Simulation summary

We ran DFT-r2SCAN on Ga4Br7 in R-3m (-0.75% biaxial strain in the (0001) plane) and found that its mean electron effective mass is 0.57 m_e.
When Cs2Na2OBr2 in I4/mmm (in the unit cell of Rb2Na2OBr2) is calculated with HSE06@PBE, the calculated band gap is 2.16 eV.
We ran PBE+D3(BJ) on W2Mo2S7Se in Cm (+1% uniaxial strain along [001], other dimensions held) and found that its mean distance to the nearest neighbour is 2.415 Å, its shortest distance from S to its first shell of neighbours is 2.401 Å and its longest distance from S to its first shell of neighbours is 2.421 Å.
When SrHfMn2Ga10 in Pmmm ((001) biaxial strain, ε∥ = +2.4%, ε⊥ = 0) is calculated with DFT (LDA), the calculated band gap is 0.00 eV.
We ran r²SCAN+D3(BJ) on calomel (HgCl) (+1% isotropic strain within the (100) plane) and found that its volume is 27.3 Å³/atom. As measured, unstrained HgCl (I4/mmm) has a volume of 27.35 Å³/atom (diffraction).
When CsCl-type SmCd is calculated with DFT-r2SCAN, the net magnetic moment is 2.98 μB/atom. Measurements on it find a saturation moment per atom of 0.025 μB (polycrystal, 77 K, magnetization).
When TiIn in P-6m2 is calculated with DFT-PBEsol (remark: doubtful: it includes the strain energy of another functional's geometry), the formation energy is -0.05 eV/atom.
When BaSrZrTiO6 in Pmmm is calculated with DFT-PBE, the lattice constant a is 4.120 Å, the lattice constant b is 5.777 Å, the lattice constant c is 5.783 Å, the density is 5.550 g/cm³, the mean distance to the nearest neighbour is 2.186 Å and the shortest distance from Ti to its first shell of neighbours is 1.981 Å.
We ran DFT-PBE on Si2VMo2N5 in R3m and found that its density of states within about 0.2 eV of the Fermi level is 0.440 states/eV per atom.
We ran DFT-PBEsol on LaPd2P2 in I4/mmm ((001) biaxial strain, ε∥ = +3.6%, ε⊥ = 0) and found that its calculated band gap is 0.00 eV.
When VZn3 in Pm-3m (-4.5% isotropic strain within the (001) plane) is calculated with WC, the volume is 12.5 Å³/atom. Measurements on unstrained VZn3 (Pm-3m) find a volume of 14.24 Å³/atom (diffraction).
When B4PAs2Sb in Pmm2 is calculated with PBE+D4 (remark: doubtful: it includes the strain energy of another functional's geometry), the formation energy is 0.01 eV/atom.
When rock-salt NaI is calculated with PET-OMAD-S+D3(BJ) (machine-learned potential), the volume is 30.5 Å³/atom. In the lab, NaI (Fm-3m) shows a volume of 33.90 Å³/atom (diffraction).
When W3Nb4 in R3m (in the unit cell of W3Mo4) is calculated with DFT-PBEsol, the density of states within about 0.2 eV of the Fermi level is 0.920 states/eV per atom.
We ran RPBE on LaAl4 in I4/mmm and found that its lowest optical phonon at the zone centre (negative if imaginary) is 105.1 cm⁻¹.
When Mg2ZnO3 in P-3m1 ([0001] axis strained uniaxially by +2%) is calculated with HSE06@PBE, the calculated smallest direct gap is 4.631 eV.